Sc₂TiMnAu₈ (I4/mmm, no. 139)
functional: AM05
net spin moment: 0.37 μ_B/atom

Mg3Zn3S2Te4 (P3m1)
functional: MACE-MPA-0 (machine-learned potential)
wavenumber of the lowest-lying optical phonon at the Brillouin zone centre (negative if imaginary): 24.65 1/cm

C54 TiGe2 (Fddd), +2% biaxial strain in the (100) plane, other dimensions held
functional: HSE06
remark: without LO-TO splitting
highest optical phonon frequency at Γ: 285 1/cm

BaCdSn₂Se₄ (C2/m, no. 12)
functional: HSE06
remark: doubtful: it includes the strain energy of another functional's geometry
formation enthalpy: -0.89 eV per atom

Sn₃SSe₅ (P3m1, no. 156)
functional: rVV10
remark: doubtful: the gap is so narrow that the bands may be inverted
effective mass of electrons: 0.27 m₀

Li₂MgIn (Fm3̄m, no. 225)
functional: vdW-DF-cx
formation enthalpy: -0.24 eV per atom

Hf₂VSSe₅ (P3m1, no. 156)
functional: r²SCAN+rVV10
D_calc: 6.627 g cm⁻³
mean nearest-neighbour distance: 2.589 Å
lattice parameter a: 3.640 Å
cell length c: 18.23 Å
⟨d⟩ from the V site to its 6 NNs: 2.548 Å

Y5LaN6 (C2/m)
functional: HSE06
calculated min. direct gap: 1.296 eV

VRh₂Sn (I4/mmm, no. 139)
functional: r2SCAN
lattice parameter a: 4.110 Å
cell length c: 7.193 Å
D_calc: 10.26 g cm⁻³
mean nearest-neighbour distance: 2.731 Å
mean V–neighbor distance (12 nearest neighbors): 2.789 Å
lab value: a = 4.062, c = 7.291 Å (tetragonally distorted Heusler)

MoP (P-6m2), +1% biaxial strain in the (11-20) plane
functional: PET-OMat-S (machine-learned potential)
atomic volume: 14.7 Å³ per atom
lab value: unstrained MoP (P-6m2): volume = 14.35 Å³/atom (diffraction)

nickel(II) telluride (NiTe) (R3̄m, no. 166), +2% uniaxial strain along [1-100], other dimensions held
functional: r²SCAN+D3(BJ)
remark: without LO-TO splitting
highest optical phonon frequency at Γ: 247 1/cm

Ni2NbPO7 (Cm)
functional: r2SCAN
remark: not the ground state; without LO-TO splitting
highest optical phonon frequency at Γ: 1089 1/cm

SrHfV₂O₈ (C2/m, no. 12), +1.5% uniaxial strain along [001]
functional: r2SCAN
first-shell O bond distance (max.): 1.751 Å
average lateral strain: -0.415 %

SnVAsO6 (P312)
functional: PET-OMat-S (machine-learned potential)
remark: not the ground state; without LO-TO splitting
highest optical phonon frequency at Γ: 632 1/cm

Ti2Au4Ni2B (I4/mmm)
functional: rMS-RPBEl
remark: doubtful: it includes the strain energy of another functional's geometry
formation enthalpy: -0.11 eV per atom

ZnIr₂Sn₂ (P3̄m1, no. 164)
functional: PBEsol
in-plane ρ0 × λ (⊥ c): 9.875 10⁻¹⁶ Ω m²
ρλ along the c-axis: 21.15 10⁻¹⁶ Ω m²
ν_VRH: 0.342
longitudinal sound speed in the polycrystalline material: 4.277 km s⁻¹
isotropic aggregate VS: 2.093 km s⁻¹
Debye temperature from elastic constants: 267.6 K